First-principles data

Q: What does r²SCAN give for tetragonal Ge4 Pd3 Sr2 Zn1 (#115)?
A: The bulk modulus B$_{0}$ is 87 GPa.

Q: What does TPSSh give for orthorhombic ordered Cd$_{0.5}$Mg$_{0.5}$Se (#36)?
A: The calculated lowest direct bandgap is 1.344 eV.

Q: What does GGA-PBEsol give for tetragonal Co2 Ir9 Rh1 (#123)?
A: The volumetric mass density is 20.11 g cm⁻³, the average nearest-neighbor distance is 2.650 Å, the lattice parameter a is 3.774 Å, the lattice constant c is 11.31 Å and the ⟨d⟩ from the Ir site to its 12 NNs is 2.668 Å.

Q: What does r²SCAN give for tetragonal iron digermanide (FeGe$_{2}$) (#136)?
A: The calculated lowest direct bandgap is 1.036 eV.

Q: What does r²SCAN give for tetragonal Ca1 Ni1 O2 (#123) (remark: doubtful: two programs disagree under PBEsol)?
A: The reflectance R at λ = 589 nm is 17.62 %, the optical constant n at 589 nm is 1.901 and the imaginary refractive index (589 nm) is 0.903.

Task: estimate the MACE-MPA-0+D3(BJ) (machine-learned potential) result for triclinic ordered InTe$_{0.25}$Se$_{0.25}$S$_{0.5}$ (#1) (Cm order with 30% unlike pairs).
Answer: relative energy vs. the Cm ordering with 50% heteroatomic pairs 14.17 meV per atom

Task: estimate the GGA-PBEsol result for MgCoSn2 (Cmcm).
Answer: ΔE$_{f}$ -0.17 eV/atom

Task: estimate the HSE result for LaRuZn4 (F-43m).
Answer: atomic volume 17.0 Å^3/atom

Task: estimate the HSE06+D3(BJ) result for C12H12Cl4N2Pd (P-1) (remark: doubtful: it includes the strain energy of another functional's geometry).
Answer: ΔE$_{f}$ -0.21 eV/atom

Task: estimate the GAM result for tetragonal Co2 Ni1 Pd1 (#129) (remark: doubtful: it includes the strain energy of another functional's geometry).
Answer: ΔE$_{f}$ 0.08 eV/atom

Q: What does GFN1-xTB (tight binding) give for rhombohedral ordered Ga$_{0.75}$Al$_{0.25}$As$_{0.75}$Sb$_{0.25}$ (#160) (-1.2% biaxial strain in the (0001) plane)?
A: The energy difference ΔE with respect to the unstrained lattice is 2.687 meV per atom and the mean in-plane normal stress in the tension-positive convention is -1.468 GPa.

Q: What does GGA-PBEsol give for cubic Al1 Co1 Pt1 Ti1 (#216) (-1.2% uniaxial strain along [001])?
A: The volumetric mass density is 10.04 g cm⁻³, the average nearest-neighbor distance is 2.605 Å, the minimum distance from Ti to its nearest neighbors is 2.605 Å, the maximum distance from Ti to its first-shell neighbors is 2.605 Å and the average strain perpendicular to the loading direction is 0.572 %.

Q: What does GGA-PBEsol give for triclinic Ag1 Au3 In1 (#2)?
A: The volumetric mass density is 14.40 g cm⁻³, the average nearest-neighbor distance is 2.775 Å, the lattice parameter a is 5.262 Å, the lattice constant b is 5.464 Å, the lattice constant c is 7.288 Å and the avg. 1NN shell distance (Au site) is 2.931 Å.

Q: What does r²SCAN give for rhombohedral ordered SrIn$_{1.5}$Ga$_{0.5}$O$_{4}$ (#166) (remark: doubtful)?
A: The hole effective mass m$_{h}$* harmonically averaged over directions is 1.951 m_0.

Task: estimate the HSE result for tetragonal Ba1 Cr1 S2 (#129) (spins up-up-down-down).
Answer: largest single-site spin moment (m$_{max}$) 3.480 Bohr magnetons

Q: What does MACE-MPA-0 (machine-learned potential) give for orthorhombic Co2 Pu1 Si2 (#69) (+0.75% uniaxial strain along [100])?
A: The atomic volume is 15.1 Å^3/atom.

Q: What does HSE give for orthorhombic vanadium digermanide (VGe$_{2}$) (#62)?
A: The calculated E$_{gap}$ is 0.00 eV.

Task: estimate the r²SCAN result for cubic Au1 Lu1 Pd4 (#216).
Answer: ν (Hill average) 0.333, longitudinal acoustic velocity (polycrystalline average) 4.231 km s⁻¹, polycrystalline shear wave velocity 2.115 km s⁻¹ and Debye temperature Θ$_{D}$ from the average sound velocity 274.6 K

Q: What does r²SCAN give for monoclinic Al15 La3 O37 Ti5 (#9) (remark: doubtful: the cell isn't fully relaxed)?
A: The atomic volume is 10.4 Å^3/atom.
Experiment gives it a volume of 9.93 Å³/atom (293 K, diffraction).

Q: What does r²SCAN+D3(BJ) give for C3H7NO2Se (P212121) (on the lattice of C3H7NO2S)?
A: The conduction-band effective mass is 2.54 m_0.

Task: estimate the PET-OMat-S (machine-learned potential) result for Zr4BN3 (Pm-3m).
Answer: atomic volume 12.7 Å^3/atom

Q: What does r²SCAN+rVV10 give for rhombohedral Al1 Pt1 (#166)?
A: The ΔE$_{f}$ is -0.84 eV/atom.
Experiment gives Al1 Pt1 (P213) a formation enthalpy of -199.9 kJ/mol (quoted from the de Boer and Pretorius compilations).

Task: estimate the HSE result for tetragonal Ag1 Cd1 Mg1 Sc3 (#139) (+2% biaxial strain in the (110) plane, other dimensions held).
Answer: calculated E$_{gap}$ 0.00 eV

Task: estimate the r²SCAN+rVV10 result for rhombohedral Bi1 Sb2 Te4 (#166).
Answer: atomic volume 32.9 Å^3/atom